Computed values

| compound | space group | case | measured | method | volume per atom [Å³/atom] |
|---|---|---|---|---|---|
| TiPtPd2Ge2 | P2/m | - | - | GGA-PBE | 15.7 |
| Ti3Pd5 | P4/mmm | - | - | GGA-PBE | 15.7 |
| NaClF2 | R-3m | - | - | PBEsol+D3(BJ) | 14.8 |
| Pt2GeSi | Pmn21 | - | - | PET-MAD-S 1.6 (machine-learned potential) | 15.8 |
| 1H-CaAlSi | - | (0001)-plane biaxial strain: +1.5% | - | PBE+rVV10L | 22.6 |
| HfSiSe | P4/nmm | - | volume 18.27 Å³/atom (diffraction) | PBE+D3(BJ) | 17.6 |
| Ag | Fm-3m | under 7.5 GPa | Ag (Fm-3m) at ambient pressure: volume 16.87 Å³/atom (diffraction) | GGA-PBE | 16.6 |
| BaAl2HfO6 | P4/mmm | - | - | r²SCAN+rVV10 | 10.3 |